First-principles data

Ga7P4Sb3 [Cm, No. 8], Cm order with 33% unlike pairs by PBE+D4 (remark: doubtful: it includes the strain energy of another functional's geometry) → E − E(Cm order, 52% unlike pairs) 2.282 meV per atom
rutile WO2 by DFT (PBEsol) → average DOS within approximately ±0.2 eV of the Fermi level 0.294 states/eV per atom, Voigt–Reuss–Hill shear modulus 157.9 GPa, Young's modulus E in the Hill approximation 405.5 GPa, C11 456.0 GPa, C12 345.5 GPa, C13 169.8 GPa
InGaAlAs3 [P3m1, No. 156] by DFT (PBE) (remark: doubtful: the gap is so narrow that the bands may be crossed or inverted) → computed minimum direct band gap 0.029 eV
CaFe2PAs [I4mm] by DFT-LDA → volume 14.4 Å3/atom
MgSn2ZnO4 [P4mm] by SevenNet-0+D3(BJ) (machine-learned potential) (remark: without LO-TO splitting) → highest Γ-point phonon frequency 528 1/cm
Hf3ZrS8 [Cmmm, No. 65] by r2SCAN+rVV10 → computed VBM–CBM gap 0.00 eV
Sc2GaAlO6 [P-6m2, No. 187], at 4 GPa by GLLB-SC → me* 0.64 m_e
K3Na3Bi2 [P-6m2] by PET-OMat-S (machine-learned potential) → lowest optical-branch frequency at the BZ center (negative for an imaginary mode) 25.00 1/cm
CdZnGe2O6 [R3, No. 146], on the lattice of CdZnHf2O6 by WC (remark: doubtful) → hole effective mass mh* harmonically averaged over directions 2.920 m_e
MnVSb2Br2 [Pm, No. 6] by SevenNet-0 (machine-learned potential) (remark: doubtful: it relaxed to a cell whose proportions differ from the given one's by over 8%) → incompressibility 25 GPa
zinc-blende InAs [F-43m], -0.75% uniaxial strain along [111] by DFT (PBEsol) → volume 28.2 Å3/atom [experiment: unstrained InAs (F-43m): volume = 27.79 Å³/atom (diffraction)]
MgGa2S4 [Cccm, No. 66] by PET-OMat-S (machine-learned potential) (remark: without LO-TO splitting) → highest Γ-point phonon frequency 401 1/cm
CdHg2Se3 [Cm, No. 8] by DFT (PBEsol) → mean distance d_avg of the 4 nearest atoms from the Se site 2.652 angstrom
PbTiO3 [Pm-3m, No. 221] by hybrid DFT (HSE06) → computed minimum direct band gap 2.680 eV
Ba2Ag2PAs [P-6m2, No. 187] by DFT (PBEsol) → Voigt–Reuss–Hill shear modulus 34.19 GPa, Young's modulus E in the Hill approximation 85.15 GPa, C11 121.1 GPa, C12 39.08 GPa, C13 31.57 GPa, C33 72.43 GPa
Al4P3As [R3m, No. 160], +6.75% shear strain between [1-100] and [0001] by BLYP → me* 0.36 m_e
MgZnSSe [P3m1, No. 156], +2% biaxial strain in the (0001) plane by DFT (PBE) → elastic strain energy 5.324 meV per atom, mean biaxial stress (tension positive) 1.855 GPa
Li2Ni3O3F2 [I4/mmm, No. 139] by PBE+U → length of lattice vector a 2.949 angstrom, unit-cell edge length c 20.85 angstrom
CsScSeTe [Fmmm] by DFT (PBE) → computed VBM–CBM gap 1.73 eV
AgTaO3 [C2/c, No. 15] by DFT (PBE) → computed VBM–CBM gap 2.05 eV
cubic BaZrO3 [Pm-3m] by DFT (PBEsol) → me* 0.50 m_e
GaAl2Sb2As [P3m1, No. 156] by DFT (PBE) (remark: without LO-TO splitting) → highest Γ-point phonon frequency 338 1/cm
KCl [Fm-3m, No. 225], at 3 GPa by GW (G0W0@LDA) → computed VBM–CBM gap 8.10 eV [experiment: KCl (rock salt, Fm-3m) at ambient pressure: band gap = 8.7 eV (mostly low-temperature values)]
6H-PbI2 by r2SCAN+rVV10 → length of lattice vector a 4.560 angstrom, unit-cell edge length c 21.19 angstrom, crystal density 6.019 g/cc, nearest-neighbor distance averaged over all atoms 3.236 angstrom [experiment: a = 4.557 Å (10-layer polytype, X-ray diffraction); PbI2 (hexagonal, P-3m1): density = 6.18 g/cm³]